Computed values

Compound	Space group	System	measured	Theory	Remark	Result
cesium silver indium chloride double perovskite	Fm-3m	-	a = 10.47 Å (cubic double perovskite (elpasolite), 300 K, powder XRD)	PBE	-	lattice constant a 10.664 Å
9R-BaRuO3	R-3m	-	-	B3LYP	-	formation energy -2.00 eV per atom
thiospinel manganese thiochromite	-	-	-	optB88-vdW	-	speed of sound for longitudinal waves 5.83 km/s; shear wave velocity 3.04 km/s; Debye temperature θD 384 K
YCd4O(BO3)3	Cm	-	-	SCAN	-	lattice constant a 7.908 Å; unit cell dimension b 15.698 Å; unit cell dimension c 3.483 Å; lattice parameter β 99.95 degrees
Tl6SI4	P4/mnc	-	formation enthalpy -595.1 kJ/mol (298 K, EMF)	HSEsol	-	formation energy -0.59 eV per atom
vysotskite (palladium sulfide)	P4_2/m	-	formation enthalpy -18 kcal/mol, or -0.39 eV/atom (298 K)	vdW-DF-cx	-	formation energy -0.41 eV per atom
jacobsite (manganese ferrite)	-	-	a = 8.5 Å	LAK	-	lattice constant a 8.560 Å
LiCrGe2O6	P21/c	-	-	PBE+U	-	formation energy -2.13 eV per atom
AlB2-type VB2	P6/mmm	-	-	LDA	-	total magnetic moment per atom 0.00 μ_B/atom
CeCo3B2	P6/mmm	-	-	optB86b-vdW	-	spin moment at the Ce site 0.00 μB; spin moment at the Co site 0.00 μB
B27 titanium monosilicide	-	-	formation enthalpy -39.2 kcal/mol (orthorhombic)	PET-OMat (a learned potential that was trained on PBE), at its own relaxed structure and not DFT's	-	formation energy -0.77 eV per atom
spinel ZnCr2S4	Fd-3m	-	volume 17.78 Å³/atom (diffraction)	vdW-DF-cx	-	volume 17.3 Å³/atom
RhAs3 (rhodium triarsenide)	Im-3	-	bulk modulus 130 GPa (skutterudite)	AM05	-	bulk modulus B 131 GPa
H3PO4 (phosphoric acid)	P2_1/c	-	-	PBE+D3	-	lattice constant a 5.826 Å; unit cell dimension b 4.780 Å; unit cell dimension c 11.673 Å; lattice parameter β 95.85 degrees
alpha-cesium chloride	Pm-3m	structure from r2SCAN with the rVV10 vdW correction	band gap 8.3 eV	G₀W₀@r2SCAN	-	calculated Eg^dir 8.40 eV
La2O2(SO4) (lanthanum oxysulfate)	C2/c	-	-	vdW-DF-cx	-	volume 13.5 Å³/atom
ferruccite (sodium tetrafluoroborate)	Cmcm	-	-	SCAN	-	calculated Eg^dir 9.40 eV
monoclinic WO2	P21/c	-	-	r2SCAN, corrected for spin-orbit coupling	-	calculated VBM–CBM gap 0.00 eV
SrIn2As2	P6_3/mmc	-	-	PET-OMAD, Reuss's bound at 300 K, on a structure that the potential relaxed and DFT didn't	-	bulk modulus B 43 GPa
YCu2	Imma	-	-	r2SCAN0	-	formation energy -0.20 eV per atom
V5Ge3	I4/mcm	-	-	PBE	-	total magnetic moment per atom 0.00 μ_B/atom
KF	Fm-3m	on the r2SCAN structure	band gap 10.9 eV (rocksalt, 80 K, direct, Γ15(3/2)-Γ1 interband threshold, optical absorption)	HSE06	-	calculated Eg^dir 8.26 eV
demicheleite-(I) (bismuth sulfoiodide)	Pnma	structure from r2SCAN with the rVV10 vdW correction	smallest direct gap 1.63 eV (room-temperature photoluminescence peak)	evGW0	-	calculated Eg^dir 2.80 eV
rock-salt cesium fluoride	-	r²SCAN-relaxed geometry	band gap 10.0 eV	G₀W₀@PBE	-	calculated VBM–CBM gap 8.82 eV
α-gallium telluride	-	-	Debye temperature 158 K (monoclinic)	r2SCAN	-	speed of sound for longitudinal waves 2.44 km/s; shear wave velocity 1.45 km/s; Debye temperature θD 131 K
B6O (boron suboxide)	R-3m	-	volume 7.34 Å³/atom (diffraction)	PBEsol	-	volume 7.3 Å³/atom
diamond (carbon)	-	-	a = 3.57 Å (diamond, natural diamond)	HSE06+D3	-	lattice constant a 3.533 Å
CeNiC2	Amm2	-	-	r2SCAN+rVV10, Reuss's bound, as under hydrostatic pressure	-	bulk modulus B 141 GPa
Ni2NbAl	Fm-3m	-	a = 5.976 Å (experimental value quoted from da Rocha et al.)	PBEsol	-	lattice constant a 5.928 Å
Mn2Al3Si3O11(OH)3	P2_1/m	-	volume 9.33 Å³/atom (diffraction)	revPBE+D3	D3 may have made this false	volume 9.1 Å³/atom
orthorhombic perovskite NaOsO3	-	-	ordered moment 1 μB (for Os, by neutrons and x-rays)	AM05	-	spin moment at the Os site 0.57 μB
tetragonal pentavanadium trisilicide	-	-	-	r2SCAN+rVV10	-	spin moment at the V site 0.00 μB